Calculated properties

Q: What does r2SCAN give for La2PtCu3Al4 (space group P-4m2)?
A: The reflectance at 450 nm is 52 %, the reflectance at 550 nm is 52 %, the reflectance at 633 nm is 55 % and the reflectance at 650 nm is 57 %.

Task: estimate the r2SCAN+rVV10 result for CsPt₂S₃ (space group R-3m).
Answer: NN Pt–S separation 2.34 Å and NN Cs–Pt separation 3.56 Å

Task: estimate the r2SCAN result for NaCl-type AsDy (remark: metallic, and in good metals electrons carry most of the heat).
Answer: electronic thermal conductivity κ_e at 300 K estimated using the Wiedemann-Franz law 25 W m⁻¹ K⁻¹, B/G ratio 1.41, longitudinal wave velocity 4.50 km/s, shear-wave speed c_s 2.72 km/s, average sound velocity 3.00 km/s, T_D 308 K and minimum lattice thermal conductivity 0.66 W m⁻¹ K⁻¹

Q: What does r2SCAN give for SbTi₂ (space group Pnma)?
A: The worst-axis resistivity scaling figure of merit ρ_0 × λ is 25.3 ×10⁻¹⁶ Ω m².

Q: What does r2SCAN+rVV10 give for KSn2P2 (space group R-3m)?
A: The unscreened free-electron (Drude) plasma energy is 2.24 eV, the lowest unscreened intraband plasma energy over electric-field directions is 1.16 eV, the energy of the lowest-lying plasmon is 0.63 eV, the onset of interband transitions is 0.92 eV, the spectral width of the transmission window above the plasmon is 0.29 eV and the solar-weighted absorptance of an optically thick sample is 64 %.

Q: What does r2SCAN give for CCr₂Ir (space group R3m)?
A: The mean Bader charge on chromium atoms is 1.11 e, the mean Bader charge on iridium atoms is -0.74 e and the mean Bader charge on carbon atoms is -1.48 e.

Task: estimate the r2SCAN result for Cu₂Pd₉Zr (space group P4/mmm).
Answer: formation energy -0.32 eV/atom

Task: estimate the r2SCAN result for SbTa₅ (space group Cmmm).
Answer: volume-normalized absorption cross section of a small nanosphere in water (400–700 nm) 12 μm²/μm³ and volume-normalized absorption cross section of a small nanosphere in water (700–1350 nm) 3.8 μm²/μm³

Task: estimate the r2SCAN result for AlP₃Si (space group Pnma).
Answer: mean Bader charge on aluminum atoms 2.17 e, mean Bader charge on silicon atoms 2.08 e and mean Bader charge on phosphorus atoms -1.42 e

Task: estimate the r2SCAN+rVV10 result for PdP2S6 (space group C2).
Answer: elastic constant C11 101 GPa, elastic constant C12 27.2 GPa, elastic constant C13 5.3 GPa, elastic constant C22 101 GPa, elastic constant C23 5.7 GPa and elastic constant C33 34.0 GPa

Task: estimate the r2SCAN result for GeRhTb (space group Pnma).
Answer: V/N 18.8 A^3/atom
As measured, it has a volume of 18.94 Å³/atom (diffraction).

Q: What does r2SCAN+rVV10 give for InPdTe₄ (space group C2/m)?
A: The real part of the dielectric function at 633 nm is -12 and the imaginary part of the dielectric constant at a wavelength of 633 nm is 19.

Task: estimate the r2SCAN result for Co₆Ge₆La (space group P6/mmm).
Answer: L* (CIELAB colour) 76, redness (a*) 0.00, color parameter b* 4 and C*_ab 4

Task: estimate the r2SCAN result for CaHfLa₂P₄ (space group P2/m).
Answer: elastic constant C44 63.3 GPa, elastic constant C55 62.8 GPa, elastic constant C66 53.4 GPa, elastic constant C15 -18.9 GPa, elastic constant C25 18.4 GPa and elastic constant C35 -3.0 GPa

Task: estimate the r2SCAN+rVV10 shifted to the HSE06 gap result for H₃ISi (space group P2₁/c).
Answer: threshold energy for direct absorption of 1 per micrometer 5.27 eV, calculated absorption edge offset above E_g 0.17 eV, threshold energy for direct absorption of 10 per micrometer 5.35 eV, direct-transition absorption coefficient α(589 nm) 0.00 per μm and ideal solar cell efficiency η (thickness L = 0.5 μm, direct absorption) 0.0 %

Task: estimate the r2SCAN result for Hf₂N (space group I4₁/amd).
Answer: L* (CIELAB colour) 76, redness (a*) 4, color parameter b* -1 and C*_ab 4